Calculations on a neutral O interstitial in Ta2WMoAl12 in Pmmm (32-atom cell) with LAK (remark: doubtful) yield a mean density of states in a window of roughly ±0.4 eV centred on E$_{F}$ of 0.322 states/eV per atom.
With PBEsol, we obtain for Co1 Ni1 Si3 V1 in R3m a K$_{0}$ of 196 GPa.
Calculations on Fe2 Se1 Te1 in P$\bar{6}$m2 with PBE yield a lattice parameter along the a axis of 4.000 angstrom, a c lattice constant of 5.057 angstrom, a ρ of 7.542 g/cm3, a mean NN distance of 2.521 angstrom and a minimum atomic pair distance r$_{min}$ of 2.409 angstrom.
Calculations on a (100)-oriented surface of Cs1 Na3 O2 in C2/m (20.1 Å thick film) with PBEsol yield a mean NN distance of 2.367 angstrom, a film thickness t from the outermost nuclear positions of 18.03 angstrom and a minimum atomic pair distance r$_{min}$ of 2.254 angstrom.
Calculations on a slab cut parallel to the (111) plane of tin (approximately 8 Å thick, with Ge on the outermost Sn sites) with LDA yield a theoretical energy gap of 0.0 eV.
Calculations on the (11-20) surface of Al3PAs2 in P3m1 (4.0 Å film) with r2SCAN yield an electron affinity of 3.6 eV.
Calculations on ThCr2Si2-type SrCo2P2 in I4/mmm with WC yield a theoretical energy gap of 0.0 eV.
Calculations on N replacing C in rock-salt silicon carbide (sublattice concentration 1/27) with PBE (remark: doubtful: it includes the strain energy of another functional's geometry) yield a substitutional energy of -1.8 eV.
Calculations on a neutral missing Te atom in Pd1 Pt1 S1 Te1 in Pmm2 (pure-element reservoirs, 32-atom supercell) with PBE (remark: doubtful: it includes the strain energy of another functional's geometry) yield an energy of formation of 1.8 eV.
With PBE, we obtain for Al4 B1 Ga1 N6 in Cm an electron band mass of 0.32 m_e.
Calculations on Au1 Sb2 Sn2 in Aea2 with PBEsol yield a mean atomic volume of 25 Å^3/atom.
With MACE-MPA-0 (machine-learned potential), we obtain for a (100)-oriented surface of La1 Sb1 Sc1 in I4/mmm (6.7 Å thick film) a surface formation energy of 0.8 J/m².
Calculations on a neutral missing Se atom (site 3 of 5) in In6 S1 Se5 in Cm (36-site supercell) with PBE+D3(BJ) yield a theoretical largest eigenvalue gap in the neighborhood of the Fermi level of 0.475 eV and a theoretical ε(lowest unoccupied) − ε(highest occupied) of 0.475 eV.
With PBE, we obtain for a (110)-oriented surface of B2 CoFe in Pm$\bar{3}$m (9.9 Å thick film) (remark: doubtful: it includes the strain energy of another functional's geometry) a surface formation energy of 2.5 J/m².
With PBEsol, we obtain for a (001)-oriented surface of rhodium ditelluride in Pa$\bar{3}$ (6.4 Å thick film) an E$_{vac}$ − E$_{F}$ of 4.6 eV.
Calculations on the (11-20) surface of TiAl in P-6m2 (10.0 Å film) with PBEsol yield a surface formation energy of 1.6 J/m².
Calculations on a (010) film of ZrNi (about 15 Å thick) with PBEsol yield a theoretical energy gap of 0.0 eV.
With PBEsol, we obtain for a (110)-oriented surface of In1 Ti1 in P4/mmm (8.4 Å thick film) an E$_{vac}$ − E$_{F}$ of 4.1 eV.
With RPBE, we obtain for Ag substituting for Si in GeSiO4 in C2221 (1 in 4) a total magnetization of the cell of 1 Bohr magnetons and a highest spin moment of any atom of 0.128 Bohr magnetons.
With r2SCAN, we obtain for Ag on a lattice site in indium in Im$\bar{3}$m (sublattice concentration 1/32) (remark: doubtful) a mean density of states in a window of roughly ±0.4 eV centred on E$_{F}$ of 0.448 states/eV per atom.
Calculations on a (110)-oriented surface of zinc-blende boron phosphide (20.8 Å thick film) with r²SCAN+D3(BJ) yield an E$_{vac}$ − E$_{VBM}$ of 5.7 eV.
With PBE, we obtain for Al1 Ru3 Ti2 in P$\bar{3}$m1 (remark: doubtful: it includes the strain energy of another functional's geometry) a formation enthalpy of -0.7 eV/atom.
Calculations on Bi2 Ca1 Mn1 in P4/nmm with r2SCAN (remark: not the ground state) yield a mean density of states in a window of roughly ±0.2 eV centred on E$_{F}$ of 0.573 states/eV per atom, a spin polarization near the Fermi level of -29.94 % and a highest spin moment of any atom of 4.032 Bohr magnetons. When it is measured, the ordered moment is 3.73 μB (for Mn, at 10 K, by neutron diffraction, on a powder).
Calculations on Cd1 Cl4 Zn1 in C2/m with HSE06@PBE yield a theoretical energy gap of 5.0 eV.
Calculations on Cu10 Hg2 S13 Sb4 in I$\bar{4}$2m with mBJ yield a theoretical largest eigenvalue gap in the neighborhood of the Fermi level of 0.325 eV and a theoretical ε(lowest unoccupied) − ε(highest occupied) of 0.153 eV.
Calculations on In4SbAs3 in P-43m with PBE (remark: doubtful: it includes the strain energy of another functional's geometry) yield an enthalpy of mixing ΔH$_{mix}$ from the F$\bar{4}$3m end members InAs and InSb of 16.71 meV per atom.
With PBE, we obtain for a (11$\bar{2}$0)-oriented surface of lutetium scandate in P3m1 (6.9 Å thick film) an E$_{vac}$ − E$_{VBM}$ of 4.6 eV.
With MACE-MPA-0 (machine-learned potential), we obtain for Al2GaN3 in Cmc21 a VRH shear modulus G of 107.0 GPa, a polycrystalline Young's modulus (Hill) of 266.4 GPa, an enthalpy of mixing ΔH$_{mix}$ from the P63mc end members AlN and GaN of 2.651 meV per atom, a ν (Hill average) of 0.245, a Vickers hardness H$_{V}$ from an empirical formula of 16.15 GPa and a polycrystalline longitudinal sound velocity of 8.723 km s⁻¹.
Calculations on a (110)-oriented surface of zinc telluride (6.5 Å thick film) with PBEsol yield an electron affinity of 3.6 eV. In the lab, ZnTe (F-43m) shows an electron affinity of 3.5 eV (approximate value).
Calculations on Be1 Se5 Zn4 in I$\bar{4}$m2 with PBE yield a K$_{0}$ of 61 GPa.
Calculations on a (10$\bar{1}$0)-oriented surface of zinc oxide (5.7 Å thick film) with r2SCAN yield an E$_{vac}$ − E$_{VBM}$ of 5.9 eV. As measured, it has an ionisation energy of 7.82 eV ((10-10) face).
Calculations on nickel hydride in Fm$\bar{3}$m with PBEsol yield a mean density of states in a window of roughly ±0.4 eV centred on E$_{F}$ of 0.547 states/eV per atom.